formula	space group	system	experiment	method	remark	result
WC-type vanadium nitride	-	ε = +3% along [1-100], all other strain components zero	-	RPBE	-	near-Fermi-level density of states (DOS, window half-width ≈ 0.2 eV) 0.164 states/eV per atom
RbYCdN2	Ima2	-	-	PBEsol	doubtful: the gap is so narrow that the bands may be inverted	harmonic average of the effective mass of holes over crystal directions 1.646 m0
RuCo2Ni2Si10	R3m	-	-	PET-OMAD-S (machine-learned potential)	-	average volume per atom 13 Å3/atom
Se2S	C2	ε_biax = -3% in the (001) plane	-	HSE06@PBE	-	calculated minimum direct band gap 1.334 eV
ordered Ba0.5Sr0.5O	R-3m	-	-	HSE06@PBE	-	calculated energy gap 4.0 eV
K2PtC2	P-3m1	-	-	HSE06@PBE	-	calculated energy gap 1.7 eV
nitratine (sodium nitrate)	R-3c	-	-	PBEsol+D3(BJ)	-	electron band mass 2.41 m0
cubic Laves phase ZrV2	-	ε_biax = -1.2% in the (001) plane	-	LDA	-	near-Fermi-level density of states (DOS, window half-width ≈ 0.2 eV) 1.670 states/eV per atom; strain energy 1.718 meV/atom; half-trace of the in-plane stress tensor (compression negative) -1.414 GPa
CuAu-ordered In0.5Ga0.5P	P-4m2	-	-	r²SCAN	-	C33 119.1 GPa; C44 55.88 GPa; ν_VRH 0.262; estimated Vickers hardness (empirical correlation) 6.567 GPa; vL (polycrystal) 5.490 km s⁻¹; polycrystalline shear wave velocity 3.120 km s⁻¹
Ga2AlBN4	Pmm2	-	-	LDA	-	electron band mass 0.31 m0
ordered In0.5Ga0.5AlO3	Cm	+3% biaxial strain in (100), no Poisson relaxation	-	PBE	-	strain energy 22.02 meV/atom; half-trace of the in-plane stress tensor (compression negative) 10.20 GPa
PbZnO2	P4/nmm	-	-	PBEsol	doubtful: the gap is so narrow that the bands may be inverted	electron band mass 0.25 m0
Mn2FeNi	P2/m	-	-	PBE	doubtful	near-Fermi-level density of states (DOS, window half-width ≈ 0.2 eV) 1.003 states/eV per atom; average vF 2.696 10⁵ m/s; spin polarisation in the vicinity of the Fermi level 20.07 %; maximum spin magnetic moment on a single atom 2.162 μB
MnTiO3 (manganese titanate)	R3c	at a pressure of 4 GPa	-	r²SCAN	-	total magnetic moment per atom 0.0 μB per atom
ordered Mo0.75W0.25Te2	Imm2	-	-	r²SCAN+rVV10	-	average volume per atom 26 Å3/atom
CsTe2O6	R-3m	-	volume = 15.51 Å³/atom (110 K, diffraction)	MACE-MPA-0 (machine-learned potential)	doubtful	average volume per atom 16 Å3/atom